Calculated properties

LiCaCl$_3$ (Cmc2$_1$)
functional: r2SCAN+D3(BJ)
cell volume per atom: 21.9 Å3/atom

Au$_2$SnBi (Cm)
functional: PET-MAD-S 1.6 (machine-learned potential)
cell volume per atom: 24.2 Å3/atom

La2Pt2CuAuZn4 (P-4m2), +1.5% uniaxial strain along [110]
functional: PET-OMAD-S (machine-learned potential)
cell volume per atom: 18.9 Å3/atom

NaAlAs (C2/m)
functional: r²SCAN
cell volume per atom: 22.0 Å3/atom

Sb$_3$Ga$_3$N$_5$As (P3m1), at 2 GPa
functional: rev-vdW-DF2
cell volume per atom: 16.8 Å3/atom

CdZn$_4$Se$_3$Te$_2$ (Cm), ε$_{biax}$ = +1.6% in the (001) plane
functional: Stillinger-Weber (force field)
cell volume per atom: 26.3 Å3/atom

CH$_3$N$_3$O$_2$Se (P$\bar{1}$), at 6 GPa
functional: r2SCAN+D4
cell volume per atom: 9.6 Å3/atom

Zr$_3$V$_2$Se$_{10}$ (C2/m)
functional: rev-vdW-DF2
cell volume per atom: 23.1 Å3/atom

Ti$_4$ZnRh (P4/nmm), ε_[110] = -0.75%, uniaxial
functional: GGA-PBEsol
cell volume per atom: 15.2 Å3/atom

Ta7Mo (I4/mmm), +1.5% biaxial strain in the (001) plane
functional: TM
cell volume per atom: 17.8 Å3/atom

Zr$_3$TaNb$_8$ (R3m)
functional: GGA-PBEsol
cell volume per atom: 19.1 Å3/atom

Cd$_4$HgZnS$_6$ (P3m1)
functional: Stillinger-Weber (force field)
cell volume per atom: 23.9 Å3/atom

Ti$_6$NiIn (Pm$\bar{3}$), at 1.5 GPa
functional: AM05
cell volume per atom: 15.7 Å3/atom

Zr$_6$CrAs$_2$ (P$\bar{6}$2m), at 15 GPa
functional: SevenNet-0 (machine-learned potential)
cell volume per atom: 18.1 Å3/atom

RuSiO$_4$ (Cmmm)
functional: r²SCAN
cell volume per atom: 9.1 Å3/atom

Sc$_3$Ti$_3$Rh$_4$In$_6$ (Amm2)
functional: MACE-MPA-0 (machine-learned potential)
cell volume per atom: 18.7 Å3/atom

Ag3Hg (Pm-3m)
functional: HSE
cell volume per atom: 18.6 Å3/atom

SrMg$_2$Au$_2$Si$_2$ (R$\bar{3}$m)
functional: rMS-RPBEl
cell volume per atom: 21.0 Å3/atom

CaSiOSe2 (P212121)
functional: SevenNet-0 (machine-learned potential)
cell volume per atom: 22.6 Å3/atom

SrPtTeO$_6$ (P312)
functional: GGA-PBEsol
cell volume per atom: 14.2 Å3/atom

Zr$_4$Ti$_4$CuAg$_3$ (Cm)
functional: PET-OMat-S (machine-learned potential)
cell volume per atom: 19.0 Å3/atom

V$_5$Te$_2$ (I4/mmm)
functional: HSE06+D3(BJ)
cell volume per atom: 15.8 Å3/atom

In$_5$SbSe$_9$ (P31m)
functional: r2SCAN+D3(BJ)
cell volume per atom: 26.1 Å3/atom

HfPtCuIn (P4/nmm)
functional: GGA-PBEsol
cell volume per atom: 17.4 Å3/atom

TiZrNbN$_2$ (R3m)
functional: PET-OMat-S (machine-learned potential)
cell volume per atom: 12.9 Å3/atom

Sn$_3$Pb$_3$S$_2$Te$_4$ (Pm), ε_[100] = -1%, uniaxial
functional: N12
cell volume per atom: 30.7 Å3/atom

Rh2Cu4Al (C2/m)
functional: GGA-PBEsol
cell volume per atom: 12.4 Å3/atom

NbCuAl (Imma)
functional: MACE-MPA-0 (machine-learned potential)
cell volume per atom: 14.7 Å3/atom

Ba$_2$SnTe$_3$ (C2/c)
functional: HSE
cell volume per atom: 40.7 Å3/atom

ZnGeP$_2$ (Pmn2$_1$)
functional: r²SCAN
cell volume per atom: 20.0 Å3/atom
lab value: ZnGeP2 (I-42d): volume = 20.05 Å³/atom (diffraction)

R-Nb$_2$O$_5$ (C2/m), ε_[001] = +1.2%, uniaxial
functional: PET-OMat-S+D3(BJ) (machine-learned potential)
cell volume per atom: 14.6 Å3/atom
lab value: unstrained Nb2O5 (C2/m): volume = 14.64 Å³/atom (diffraction)

TiSn$_2$S$_3$Se$_3$ (R3), ε_[11$\bar{2}$0] = -1%, uniaxial
functional: PET-OMat-S+D3(BJ) (machine-learned potential)
cell volume per atom: 22.8 Å3/atom